DFT results

orthorhombic VRbO3 (Pbcm) | HSE06 | calculated minimum direct band gap: 4.72 eV | calculated band gap with SOC: 4.69 eV [measured: band gap = 3.1 eV (powder, 295 K, diffuse reflectance)]
orthorhombic K2S3 (Cmc2_1) | Slack's formula on r2SCAN's elastic constants | κ_lat at 300 K from Slack's equation: 1.46 W m-1 K-1
tetragonal AlZn2CuTe4 (I-42m), temperature: 600, bands: hse06, doping: 20 | r2SCAN's bands fitted to HSE06's (with spin-orbit coupling) | band gap Eg used in the calculation (HSE06 including spin–orbit interaction, overlap counted as negative): 2.04 eV
tetragonal BeAg2GeS4 (I-4) | r2SCAN | ρ: 4.47 g/cc | formation energy with respect to competing phases: -2 meV atom⁻¹ | crystal binding energy relative to isolated atoms: 3.69 eV atom⁻¹
orthorhombic TeI3Cl (120) surface (Pmn2_1) | r2SCAN+rVV10 | E_surf: 0.1 J/m^2
orthorhombic GaScSr2O5 | Boltzmann equation in r2SCAN | off-diagonal share of the lattice thermal conductivity at 300 K from r2SCAN Boltzmann transport: 18.84 % | κL,max/κL,min (r2SCAN, 300 K): 1.05 | minimum over directions of the r2SCAN lattice thermal conductivity (LTC) at 300 K: 3.04 W m-1 K-1 | mean fractional phonon linewidth ⟨Γ/ω⟩ at T = 300 K from r²SCAN: 3.3 % | directionally averaged lattice thermal conductivity κL at 300 K from the r2SCAN phonon BTE: 3.13 W m-1 K-1
monoclinic IrFeO4 (P2/c) | r2SCAN+U | largest atom-resolved magnetic moment: 3.87 Bohr magnetons | volume magnetization μ0M: 0.58 T | absolute spin polarisation at the Fermi level: 74 % | energy gain of the FM state over the most stable alternative spin configuration: 27 meV per magnetic atom
orthorhombic Ti3Ba4O10 (Fmm2) | r2SCAN | modulus of rigidity (G): 56 GPa | Young modulus: 143 GPa
trigonal In2Y2Se5 (P-3m1) | r2SCAN+rVV10 | energy width ΔE of the transparent range above the lowest plasmon resonance: 0.00 eV | width of the photon-energy range with indefinite permittivity: 0.18 eV | C*: 4 | lightness in CIE L*a*b* colour space: 61 | CIELAB a*: 3 | CIE 1976 colour parameter b*: -2
Zn2SnS4 (I-42m) | r2SCAN | net spin moment: 0.0 μB per atom
tetragonal Sc2La2Si2O (I4/mmm), gap: HSE06 | PBEsol, with independent particles | absorber thickness for OD = 3 at λ = 193 nm: 46 nm | 193 nm refractive index (RI) of the film: 1.39 | Im(ñ) of the film at 193 nm: 2.36
monoclinic Zn2Pt2Ba3As4 (C2/m) | Meep, on r2SCAN | extinction ratio of the wire-grid polariser at a wavelength of 365 nm: 25.5 dB | wire-grid transmission for the passed polarisation at 365 nm: 66 %
L-Mg2NF | phonons at Γ and the response to a field (r2SCAN+rVV10) | static relative permittivity supplied to AMSET: 10.0 | effective polar optical phonon energy: 68 meV
monoclinic NiMg2O3 (C2/m) | r2SCAN+U | mean linear CTE at 300 K (r2SCAN+U, full QHA): 10.8 10⁻⁶/K | fraction of the positive contribution to thermal expansion canceled by modes with negative Grüneisen parameters at 300 K (r2SCAN+U): 0.00 %
AgGaSeS (Cc) | r2SCAN's bands fitted to HSE06's (with spin-orbit coupling) | HSE06+SOC band gap of the bands used: 1.78 eV
monoclinic TiLi2TeO6 (P2/c) | HSE06 | calculated energy band gap: 4.1 eV [measured: TiLi2TeO6 (Pnn2): band gap = 3.67 eV]
Ag2GeTe2Se (Cmc21), (201) surface | r2SCAN+rVV10 (remark: perhaps lowered by a distortion) | E_surf: 0.3 J/m^2
tetragonal ordered Mg0.5Zn0.5SiP2 (I-4) | r2SCAN | atomic volume: 20 Å^3/atom
rhombohedral Cu3DyS3 (R-3) | r2SCAN | bulk modulus K: 85 GPa
rhombohedral AlRh4Sc3 (R-3m) | r2SCAN | heat of formation: -1.1 eV atom⁻¹
trigonal ZrGe2O6 (P-31m) | DD-r2SCANH with spin-orbit coupling | calculated energy band gap: 6.4 eV
stannite InZn2CuS4 (I-42m) | r2SCAN | ρ: 4.46 g/cc | formation energy with respect to competing phases: 5 meV atom⁻¹ | crystal binding energy relative to isolated atoms: 3.44 eV atom⁻¹
HfIr2Zn (Fm-3m), (210) surface | r2SCAN | work function Φ: 4.1 eV
hexagonal Zr5Si3C (P6_3/mcm) | r2SCAN | heat of formation: -0.9 eV atom⁻¹